γ-trititanium pentaoxide (C2/c, No. 15), uniaxial strain ε = -1.2% along [100]; r2SCAN; mean atomic volume 10.6 Å³ per atom; vs lab value: unstrained Ti3O5 (C2/c): volume = 10.68 Å³/atom (300 K, diffraction)
pyrite-type GeN<sub>2</sub>, uniaxial strain ε = -3% along [111]; mBJ; calculated bandgap 3.89 eV
WC-type niobium(III) nitride, under +4.5% shear between [11-20] and [1-100]; LDA; density of states within about 0.2 eV of the Fermi energy 0.112 states/eV per atom; E<sub>strain</sub> 13.10 meV per atom; shear component of the stress tensor 9.041 GPa
Ca<sub>6</sub>SO<sub>2</sub>Br<sub>6</sub> (P-31m, No. 162); HSE06+D3(BJ); incompressibility 32 GPa
YSeCl (Pmmn, No. 59); r2SCAN; calculated bandgap 2.76 eV
rock-salt CdTe (Fm-3m); rMS-RPBEl; density of states within about 0.2 eV of the Fermi energy 0.465 states/eV per atom; average v<sub>F</sub> 5.547 10⁵ m/s
SNF (P-42<sub>1</sub>c, No. 114); SOGGA11; median energy of optical transitions 8.288 eV
Ti5S4Se6 (C2/m); LDA (remark: doubtful: it includes the strain energy of another functional's geometry); enthalpy of formation -1.38 eV atom⁻¹